Measurements on ZnS (cubic, F-43m) find a band gap of 3.68 eV (298 K). Calculations on 15R-zinc sulfide with LDA yield a calculated band gap of 1.75 eV.
With GGA-PBE, we obtain for a (111) slab of lithium arsenide (No. 221) (9.1-Å-thick slab) a calculated band gap of 0.00 eV.
In the lab, bulk Mo (Im-3m) shows a band gap of 0 eV (a metal, no gap). With GGA-PBE, we obtain for a (001) slab of molybdenum (15.8-Å-thick slab) a calculated band gap of 0.00 eV.
Calculations on a (110) slab of PdSn4 (No. 68) (8.6-Å-thick slab) with revPBE yield a calculated band gap of 0.00 eV.
With revPBE, we obtain for LaH2F (No. 191) a calculated band gap of 2.48 eV.
Experimentally, bulk SnS2 (4-layer polytype, P63mc) has a band gap of 2.22 eV (optical absorption). Calculations on a 2D slab of 4H-tin disulfide (4 layers thick) with r2SCAN+D3(BJ) yield a calculated band gap of 1.56 eV.
Calculations on TaNbSb2 (Imm2) with GGA-PBE yield a calculated band gap of 0.00 eV.
Calculations on a (10-10) slab of lithium hexafluoroaurate (No. 148) (5.8-Å-thick slab) with GGA-PBEsol yield a calculated band gap of 0.72 eV.
Calculations on Sc3GaN4 (I4/mmm) with HSE06 yield a calculated band gap of 1.66 eV.
Measurements on ScOs2 (P63/mmc) find a band gap of 0 eV (C14, a metal, no gap). With WC, we obtain for hexagonal Laves phase ScOs2 a calculated band gap of 0.00 eV.
With HSEsol, we obtain for Al3GaAs2Sb2 (Pmm2) a calculated band gap of 1.18 eV.
Experimentally, bulk CdS (sphalerite, F-43m) has a band gap of 2.42 eV (298 K). With HSE06, we obtain for a (110) slab of zinc blende cadmium sulfide (No. 216) (16.7-Å-thick slab) a calculated band gap of 2.36 eV.
Calculations on the (11-20) surface of GaAlAsSb (P3m1) (8.4 Å film) with HSE06 yield a calculated band gap of 1.79 eV.
Calculations on a 2D slab of germanium arsenide with HSE06 yield a calculated band gap of 2.09 eV.
Calculations on the (0001) surface of beta-Ge3N4 (P63/m) (4.7 Å film) with GGA-PBE yield a calculated band gap of 0.40 eV.
With GW (G0W0 from PBE), we obtain for Si7Ge (No. 215) a calculated band gap of 0.86 eV.